Calculated properties

SnS2 (No. 227), +0.75% (001) biaxial strain by PET-OMat-S (machine-learned potential) -> volume per atom 24.4 Å³ per atom
α-PbO2-type SnO2 (No. 60) by SevenNet-0 (machine-learned potential) -> volume per atom 12.4 Å³ per atom; vs observed: SnO2 (P42/mnm): volume 11.92 Å³/atom (diffraction)